Calculated properties

| Formula | Space group | System | Functional | Remark | Result | experimental value |
|---|---|---|---|---|---|---|
| ordered HfSe1.4Te0.6 | P3m1 | under +2.25% shear between [11-20] and [0001] | PBE+D3(BJ) | - | density of states within about 0.4 eV of the Fermi energy 0.189 states/eV per atom; strain energy per atom 0.628 meV/atom; shearing stress 0.346 GPa | - |
| tetradymite-type Sb2SeTe2 | - | +2.25% biaxial strain parallel to (0001) | MACE-MPA-0+D3(BJ) (machine-learned potential) | - | cell volume per atom 30 Å^3/atom | unstrained Sb2SeTe2 (R-3m): volume 30.32 Å³/atom (302 K, diffraction) |
| In3La5 | P63/mcm | - | RPBE | - | density of states within about 0.4 eV of the Fermi energy 1.465 states/eV per atom | - |
| ordered W0.75Mo0.25 | P2/m | - | EAM (force field) | - | cell volume per atom 16 Å^3/atom | - |
| NbTiSr2O6 | P4/mmm | uniaxial strain ε = -3% along [100] | DFT-PBEsol | - | density of states within about 0.2 eV of the Fermi energy 0.185 states/eV per atom; strain energy per atom 13.11 meV/atom; uniaxial stress (tension positive) -11.58 GPa | - |
| LiI | P63mc | +2.4% biaxial strain in the (0001) plane | DFT-PBE | - | cell volume per atom 34 Å^3/atom | unstrained LiI (Fm-3m): volume 27.00 Å³/atom (diffraction) |
| AlCl3 (aluminum trichloride) | - | freestanding sheet, under an in-plane biaxial strain of -1% | DFT-r2SCAN | - | valence band maximum below the vacuum level 8.2 eV | - |
| WTiNb2O8 | Cm | - | DFT-PBE | - | density of states within about 0.4 eV of the Fermi energy 0.349 states/eV per atom | - |
| TaLi5O5 | C2/m | uniaxial strain ε = +0.8% along [100] | optB88-vdW | doubtful | effective mass of electrons 1.00 m_e | - |
| V2Ti2HfN5 | R3m | - | DFT-PBE | - | density of states within about 0.2 eV of the Fermi energy 0.594 states/eV per atom | - |
| gamma-tin(II) fluoride | - | - | DFT-PBEsol | - | lowest zone-center optical phonon frequency (negative if imaginary) 38.68 1/cm; mean electronic dielectric constant ε∞ 3.673; static refractive index n(0) averaged over directions 1.917; signed birefringence (nε − nω) 0.004 | - |
| Ni4Co2FeMn | Pmm2 | uniaxial strain ∥ [100]: +2%, transverse dimensions constant | DFT-r2SCAN | - | magnetic moment 1.6 μ_B/atom | - |
| BAlN2 | P-6m2 | - | PBE0@PBE | - | calculated bandgap 4.8 eV | - |
| rock-salt LaSb | Fm-3m | -1% biaxial strain in the (001) plane | DFT-PBEsol | - | calculated bandgap 0.0 eV | unstrained LaSb (NaCl type, Fm-3m): band gap 0 eV (a metal, no gap) |
| AlGaInN3 | P3m1 | -2.25% (0001) biaxial strain, out-of-plane dimension fixed | HSE06@PBE | - | calculated smallest valence-to-conduction band gap at the same k-point 1.870 eV | - |
| Ba8NBi4F | C2/m | uniaxial strain ε = -0.5% along [001] | PET-MAD-S 1.6 (machine-learned potential) | - | cell volume per atom 38 Å^3/atom | - |